Calculated properties

With DFT-r2SCAN, we obtain for cubic perovskite CsCaF3 (space group Pm-3m) a bulk modulus B_0 of 56 GPa. In the lab, CsCaF3 (Pm-3m) shows a bulk modulus of 50.9 GPa (from measured elastic constants). With PBE+D3(BJ), we obtain for NbWS4 (space group P-6m2) (uniaxially strained by +1% along [11-20]) a volume of 18.1 Å³/atom.